Calculated properties

intermetallic TiNb (space group I4/mmm, tetragonal), neutral antisite titanium on the niobium sublattice (Ti_Nb) (site 2 of 2), supercell of 32 atoms | r2SCAN+D3(BJ) | electronic density of states near the Fermi level (within about 0.4 eV) 1.504 states/eV per atom
TaNi9Sb2 (space group P4/mmm) | r²SCAN | electronic density of states near the Fermi level (within about 0.4 eV) 0.637 states/eV per atom
Hf3W3C4Si2 (space group P3m1) | MS2 | electronic density of states near the Fermi level (within about 0.4 eV) 0.419 states/eV per atom
Y8Sn5Bi (space group I-4), neutral Y-on-Sn antisite (site 2 of 2), 28-atom cell | r²SCAN | electronic density of states near the Fermi level (within about 0.4 eV) 0.706 states/eV per atom
intermetallic Fe3Co4Pd3 (space group P3m1, trigonal), copper substituting for palladium (Cu_Pd) (site 3 of 3), 11.1% Cu substitution | BEEF-vdW | electronic density of states near the Fermi level (within about 0.4 eV) 1.044 states/eV per atom | spin polarization around the Fermi energy -67.72 % | maximum site-projected spin moment 2.679 μ_B
ordered PtS0.5Se1.5 (space group P2_1/m, monoclinic) | rVV10 | electronic density of states near the Fermi level (within about 0.4 eV) 0.262 states/eV per atom
γ′-trinickel aluminide | rev-vdW-DF2 | electronic density of states near the Fermi level (within about 0.4 eV) 0.960 states/eV per atom | spin polarization around the Fermi energy -22.62 % | maximum site-projected spin moment 0.237 μ_B [measured: ordered moment = 0.075 μB (cubic Cu3Au type (L1_2), for Ni, magnetisation)]
Ti2Pd3Te8Se2 (space group P3m1, trigonal), zirconium substituting for titanium (Zr_Ti) (next to 3 Se and 3 Te), 1/6 substitution | LDA | electronic density of states near the Fermi level (within about 0.4 eV) 0.594 states/eV per atom